Simulation summary

Formula & Space group & Case & Theory & Remark & Result & experiment \\
\hline
Mo2N4NbTi & No. 8 & at 4.5 GPa & DFT-PBEsol & - & volume 9.8 Å³/atom & - \\
Al5Cu3Pt2 & No. 123 & -0.75% biaxial strain in the (001) plane & DFT (LDA) & doubtful & density of states within about 0.2 eV of the Fermi level 0.283 states/eV per atom & - \\
KLaO6Sn2 & No. 123 & +2% uniaxial strain along [001], other dimensions held & DFT-PBEsol & - & mean distance to the nearest neighbour 2.205 Å; shortest distance from Sn to its first shell of neighbours 2.052 Å; longest distance from Sn to its first shell of neighbours 2.122 Å & - \\
CuSnO3 & R32 & - & SevenNet-l3i5 (machine-learned potential) & - & elastic constant C11 206.7 GPa; elastic constant C12 163.4 GPa; elastic constant C13 112.9 GPa; elastic constant C33 212.2 GPa; elastic constant C44 -5.97 GPa & - \\
Hf2ZrS2Se4 & - & sheet, +2.25% uniaxial strain in its plane, at right angles to a shortest lattice vector & CHGNet 0.3.0 (machine-learned potential) & without LO-TO splitting & highest zone-center phonon 256 cm-1 & - \\
Pr2CuO4 & I4/mmm & - & DFT-r2SCAN & 4f moments left out & density of states within about 0.2 eV of the Fermi level 0.104 states/eV per atom; largest spin moment on one atom 0.043 μB & ordered moment 0.4 μB (for Cu, neutron diffraction) \\
ScInSn & F-43m & - & DFT-PBE & without LO-TO splitting & highest zone-center phonon 155 cm-1 & - \\
Nb3O8Ti & No. 71 & - & DFT (LDA) & - & density of states within about 0.4 eV of the Fermi level 0.521 states/eV per atom & - \\
Fe7Pd6Pt & No. 123 & -0.75% biaxial strain in the (001) plane & DFT-PBEsol & - & density of states within about 0.4 eV of the Fermi level 0.728 states/eV per atom; spin polarisation near the Fermi level -53.69 %; largest spin moment on one atom 2.881 μB; energy relative to the unstrained cell 1.369 meV/atom; mean in-plane stress, positive in tension -2.072 GPa & - \\
CoHfNa2O4 & No. 12 & - & PET-OMat-S (machine-learned potential) & - & volume 11.8 Å³/atom & - \\
cubic NbO3Sr & - & - & CHGNet 0.3.0 (machine-learned potential) & - & longitudinal speed of sound in a polycrystal 6.476 km/s; transverse speed of sound in a polycrystal 3.123 km/s; elastic Debye temperature 437.2 K & - \\
NbSiC2 & P3m1 & - & PET-OMat-S (machine-learned potential) & - & volume 12.4 Å³/atom & - \\
L1₀-ordered AgAu & - & +1% uniaxial strain along [100] & DFT-PBEsol & - & volume 16.9 Å³/atom & - \\
STeW & No. 8 & -2.4% uniaxial strain along [100], other dimensions held & PBE+D3(BJ) & doubtful & electron effective mass 0.52 m_e & - \\
SrAl2ZrO6 & Imm2 & +1.6% biaxial strain in the (001) plane & DFT-PBE & - & electron effective mass 1.28 m_e & - \\
B20 PtAl & P213 & - & DFT-r2SCAN & - & bulk modulus 206 GPa & - \\